{"formula": "KYTe2", "sg": "P-3m1", "xc": "DFT (PBEsol)", "remark": "without LO-TO splitting", "highest optical phonon frequency at Γ [cm⁻¹]": 191}
{"formula": "WV₄", "sg": "R3̄m", "xc": "PET-MAD-S 1.6 (machine-learned potential)", "K0 [GPa]": 153}
{"formula": "CoSn₂ (cobalt distannide)", "sg": "I4/mcm", "xc": "r2SCAN meta-GGA", "volume per atom [Å3/atom]": 18, "measured": "volume 18.42 Å³/atom (diffraction)"}
{"formula": "ordered AlSiAs₀.₅P₀.₅", "sg": "Cm", "xc": "evGW0@r2SCAN", "calculated VBM–CBM gap [eV]": 1.7}